DFT results

| formula | symmetry | functional | remark | atomic volume [Å^3/atom] | experimental value |
|---|---|---|---|---|---|
| ordered PtGe₀.₅Si₀.₅ | No. 8 | LDA | doubtful: it relaxed to a cell whose proportions differ from the given one's by over 8% | 16.4 | - |
| Cd6SeS3Te2 | C2 | SevenNet-l3i5+D3(BJ) (machine-learned potential) | - | 28.7 | - |
| Ca2 N2 Rh1 Ru1 | No. 47 | PBEsol | - | 15.4 | - |
| ordered K₀.₅Li₀.₅BeP | No. 164 | PET-OMAD-S+D3(BJ) (machine-learned potential) | - | 15.7 | - |
| alpha-AgGaO2 | R-3m | PBEsol | - | 11.9 | AgGaO2 (Pna21): volume 13.59 Å³/atom (293 K, diffraction) |
| RbScTe2 | P63/mmc | PBEsol | - | 32.9 | - |
| Nb1 Pd1 | No. 51 | MACE-MPA-0 (machine-learned potential) | - | 16.3 | - |
| Au1 In2 | No. 140 | HSE06 | - | 22.3 | Au1 In2 (Fm-3m): volume 22.91 Å³/atom (diffraction) |